wurtzite InN [P63mc], +1% biaxial strain in the (0001) plane by GFN1-xTB (tight binding) (remark: without LO-TO splitting) → highest zone-center phonon frequency 426 cm⁻¹ [measured: InN (F-43m): highest zone-centre phonon 457 cm⁻¹ (film, Raman scattering)]